Calculated properties

| Compound | Space group | Case | Method | Remark | Result | experiment |
|---|---|---|---|---|---|---|
| GeO8Ti3 | P3m1 | +1% biaxial strain in the (11-20) plane | GFN1-xTB (tight binding) | doubtful | electron effective mass 2.29 m_0 | - |
| monoclinic O2Zr | P2_1/c | +1.5% biaxial strain in the (001) plane | LDA | - | calculated smallest direct gap 3.579 eV | unstrained O2Zr (monoclinic, P21/c): smallest direct gap 5.3 eV (electron energy loss spectroscopy) |
| B6N5P | Cm | +1.6% biaxial strain in the (001) plane, other dimensions held | rev-vdW-DF2 | doubtful | N(E) within ~0.4 eV of EF 0.082 states/eV per atom; strain energy 8.417 meV/atom | - |
| AuNi2Sn | P4_2/mmc | - | r2SCAN | - | volume 14 Å^3/atom | - |